Simulation summary

| formula | space group | system | experiment | theory | remark | result |
|---|---|---|---|---|---|---|
| rhombohedral TaBiBa2O6 | - | at 2 GPa | TaBiBa2O6 (R-3): band gap = 3.2 eV (film, 40 nm, optical absorption) | evGW0@PBEsol | - | theoretical smallest direct gap 3.683 eV; median energy of the optical transitions 8.214 eV |
| orthorhombic Bi5InSr2 | Cmmm, no. 65 | +4.5% shear strain between [100] and [010] | - | r2SCAN | - | density of states within about 0.2 eV of the Fermi level 0.595 states/eV per atom; shear stress 1.093 GPa |
| zinc-blende CdS | F-43m, no. 216 | - | density = 4.82 g/cm³ (cubic), a = 5.832 Å (cubic, 300 K) | r2SCAN | - | density 4.702 g/cm³; mean distance to the nearest neighbour 2.549 Å; lattice constant a 5.887 Å; mean distance from the Cd site to its 4 nearest neighbours 2.549 Å |
| tetragonal ZnPt2Cr | P4/mmm, no. 123 | - | - | LDA | - | density of states within about 0.4 eV of the Fermi level 0.723 states/eV per atom; largest spin moment on one atom 2.284 μB |
| MnRhP | P-62m | - | - | rMS-RPBEl | doubtful: it includes the strain energy of another functional's geometry | formation energy -0.67 eV/atom |
| Sn2BiSbSe5 | Cmc21 | - | - | PBEsol | - | volume 28.2 Å³/atom |
| orthorhombic PdAg2O2 | Immm, no. 71 | -2% biaxial strain in the (010) plane | unstrained PdAg2O2 (Immm): volume = 13.56 Å³/atom (diffraction) | LDA | - | volume 12.5 Å³/atom |
| W2TiTa2C5 | R3m | - | - | PBEsol | - | volume 10.5 Å³/atom |
| ScSbGa2O6 | R3 | - | - | HSE06 | - | theoretical band gap 3.66 eV |
| hexagonal ScTe | P6_3/mmc, no. 194 | - | - | PET-OMAD-S (machine-learned potential) | - | formation energy -1.23 eV/atom |
| triclinic C4H10N4Se2 | P-1, no. 2 | at 4 GPa | - | rVV10 | - | volume 8.9 Å³/atom |
| WTi3O8 | Immm | -2.4% biaxial strain in the (001) plane | - | r2SCAN | - | spin polarisation near the Fermi level 45.54 %; largest spin moment on one atom 0.764 μB; energy relative to the unstrained cell 25.22 meV/atom; mean in-plane stress, positive in tension -15.90 GPa |